1. Ti2Pd3(001) in Cmcm, thickness t = 6.8 Å: CHGNet 0.3.0 (machine-learned potential) surface energy γ 0.96 J/m^2
2. Bi3SbTe6 in Cm, isolated sheet, N = 2 layers: r2SCAN+D3(BJ) average nearest-neighbor distance 3.058 Å, thickness excluding van der Waals radii 18.00 Å, mean interlayer distance 10.49 Å
3. HfWN2 in P-6m2, C dopant on a N site, 1-in-18 replacement: WC (remark: doubtful: it includes the strain energy of another functional's geometry) ΔE_sub 1.05 eV
4. MnCoB4 in Pmm2, Al dopant on a Co site, 1-in-4 replacement: DFT-r2SCAN density of states within about 0.4 eV of the Fermi energy 0.322 states/eV per atom
5. ordered Sn0.5Si0.5O2 in C2221: MACE-MPA-0+D3(BJ) (machine-learned potential) (remark: without LO-TO splitting) highest Γ-point phonon frequency 979 cm^-1
6. GeSi2C2Sn in Imm2, (100) surface, 4.7 Å film: DFT-PBEsol work function φ 4.67 eV
7. 1T-titanium disulphide, neutral vacancy on the S sublattice, 27 atoms per supercell: r2SCAN+D3(BJ) (remark: doubtful) density of states within about 0.4 eV of the Fermi energy 0.348 states/eV per atom
8. ruthenia in P42/mnm, Cl dopant on an O site, 1-in-16 replacement: SevenNet-0 (machine-learned potential) ΔE_sub 1.78 eV
9. ordered In0.6Al0.4P in Imm2, neutral In antisite on the Al site, 30-atom cell, μ_i = μ_i(pure element): SevenNet-0+D3(BJ) (machine-learned potential) defect formation energy 0.89 eV
10. TiCoSi(010) in Pnma, thickness t = 5.5 Å: DFT-PBEsol surface energy γ 2.73 J/m^2
11. ditantalum pentoxide in Cmmm, Hf dopant on a Ta site, 1-in-8 replacement: DFT-PBEsol (remark: doubtful) ΔE_sub 0.32 eV
12. pseudobrookite-type magnesium dititanate: DFT-PBE E_form -3.03 eV/atom [observed: formation enthalpy = -2509 kJ/mol (298 K, NIST-JANAF thermochemical tables)]
13. GeTiO4 in Pmmm: MACE-MPA-0 (machine-learned potential) atomic volume 10.2 Å3/atom
14. ordered MoS1.5Te0.5 in P3m1, neutral vacancy on the S sublattice (site 1 of 3), 24 atoms per supercell: r2SCAN+D3(BJ) mean radial displacement of the defect's first coordination shell (positive outward) -0.033 Å, maximum atomic displacement in the host lattice 0.043 Å
15. Sn4SeS3 in Pm-3m: SevenNet-0 (machine-learned potential) (remark: doubtful: the cell and its end members may not have kept one structure) mixing energy relative to SnSe and SnS in the Fm-3m structure 8.989 meV per atom
16. B3 aluminium arsenide(110), thickness t = 10.1 Å: HSE06@PBE calculated electronic band gap 1.44 eV [observed: bulk AlAs (F-43m): band gap = 2.16 eV (298 K)]
17. SnSi5Ge6 in Pm, neutral Si antisite on the Ge site (site 6 of 6), 24-atom cell, μ_i = μ_i(pure element): revPBE (remark: doubtful: it includes the strain energy of another functional's geometry) defect formation energy -0.10 eV
18. CsCl-type HfOs(110), thickness t = 6.8 Å: DFT-PBE work function φ 4.54 eV
19. Sn3S5Se in R3, isolated sheet, N = 3 layers: rSCAN (remark: doubtful) electron affinity 5.50 eV
20. hexagonal close-packed elemental magnesium: DFT-PBE (remark: doubtful) density of states within about 0.4 eV of the Fermi energy 0.360 states/eV per atom
21. corundum-type diindium trioxide in R-3c, Sn dopant on an In site, 1-in-16 replacement: WC (remark: doubtful: it includes the strain energy of another functional's geometry) ΔE_sub 0.18 eV
22. AuGaAl in I-4m2, neutral Au antisite on the Ga site, 24-atom supercell at +4.5% equibiaxial strain parallel to (001), pure elements as reservoirs: rev-vdW-DF2 (remark: doubtful: it includes the strain energy of another functional's geometry) defect formation energy 0.41 eV
23. ScZnInO4 in R3m, (11-20) surface, 6.8 Å film: DFT-PBE calculated smallest direct gap 1.931 eV
24. alpha-disodium disulfide in P-62m, Cl dopant on a S site (site 2 of 2), 16.7% Cl-doped: DFT-PBEsol a-axis lattice constant 7.478 Å, length of lattice vector c 5.497 Å, mean separation between the doped site and its nearest neighbour (NN) 2.748 Å, change in average atomic volume 1.319 %
25. WMo4C5 in Amm2, (010) surface, 21.7 Å film: DFT-PBE density of states within about 0.2 eV of the Fermi energy 0.301 states/eV per atom
26. W2MoS5Se in Cm, sheet, 1 layer: PBE+D3(BJ) cleavage energy 0.54 J/m^2
27. ordered In0.5Al0.5N in Cm, O dopant on a N site (site 1 of 4), 12.5% O-doped: PBE+D3(BJ) calculated largest energy gap near the Fermi level 0.911 eV, calculated gap between the highest occupied and lowest unoccupied levels 0.000 eV [observed: In0.5Al0.5N (alloy, wurtzite, P63mc): optical gap = 2.56 eV (film, sputtered on sapphire, degenerate n-type 10^20-10^21 cm-3, Burstein-Moss shifted)]
28. Cu3Au-type PtNi3: DFT-PBE (remark: doubtful) ⟨v_F⟩ 2.274 10⁵ m/s
29. ordered Si0.5Ge0.5 in Imm2, Al dopant on a Si site (site 1 of 3), 1-in-15 replacement: revPBE (remark: doubtful: it includes the strain energy of another functional's geometry) ΔE_sub 0.51 eV
30. InAlGa2Sb4 in Pmm2: DFT-HSE06 (remark: doubtful: it includes the strain energy of another functional's geometry) mixing energy relative to InGa3Sb4 and InAl3Sb4 in the Pmm2 structure 3.016 meV per atom
31. CrPAs(100) in C2/m, thickness t = 3.6 Å: DFT-r2SCAN work function φ 4.59 eV
32. alpha-molybdic anhydride, isolated sheet, 1 ML: GLLB-SC directionally averaged hole effective mass (harmonic mean) 1.355 m0